DFT results

Experiment gives Mn (I-43m) at ambient pressure a volume of 12.20 Å³/atom (diffraction). Mn [Fmmm] (under 15 GPa) was studied in PBE, where its cell volume per atom equals 10 Å^3/atom.
beta-tridymite SiO2 [P63/mmc] (under uniaxial strain of -2% in the [1-100] direction) was studied in non-SCC DFTB (tight binding), where its strain energy equals 3.136 meV per atom and its applied uniaxial stress (σ > 0 for tension) equals -3.058 GPa.
Within PBEsol, VWN2 (vanadium tungsten nitride) [Imm2] (biaxial ε∥ = -2%, (010) plane) is found to have a lattice constant a of 2.746 Å, a b lattice parameter of 5.524 Å, a lattice constant c of 4.736 Å, a density ρ of 12.15 g/cm3, an average nearest-neighbor distance of 2.097 Å and a minimum first-shell coordination distance d_min of N of 2.096 Å.
GaAl2NP2 [P3m1] (under 1.5 GPa) was studied in revPBE+D3(BJ), where its cell volume per atom equals 17 Å^3/atom.
Within PBE0@PBE, In2AlAs3 (indium aluminum arsenide) [I-4m2] is found to have a calculated minimum direct band gap of 1.550 eV.
GaAlP2 (gallium aluminum phosphide) [P3m1] (under uniaxial strain of +1.5% in the [11-20] direction) was studied in optB88-vdW, where its hole effective mass (harmonic mean over directions) equals 0.302 m_e.
InScN2 (indium scandium nitride) [P3m1] was studied in PBEsol, where its cell volume per atom equals 15 Å^3/atom.
HfNbTi2O8 (hafnium niobium titanium oxide) [Cmmm] was studied in r2SCAN (remark: doubtful), where its highest spin magnetic moment among all atomic sites equals 0.279 μB.
Within RPBE, ScCuCr2S4 (scandium copper chromium sulfide) [P4/mmm] is found to have a net magnetization of 0.0 μB per atom.
Within PBEsol, AlW3 [R-3m] is found to have a density ρ of 15.61 g/cm3, an average nearest-neighbor distance of 2.711 Å, a lattice constant a of 8.849 Å, a lattice constant c of 2.723 Å and an average W-site bond length (8 nearest neighbors) of 2.714 Å.
SiGe [P63/mmc] (under 4 GPa) was studied in LDA, where its cell volume per atom equals 17 Å^3/atom.
SrSiSb [R3] was studied in TPSS, where its electronic DOS in a window of about ±0.4 eV centered on the Fermi energy equals 0.434 states/eV per atom.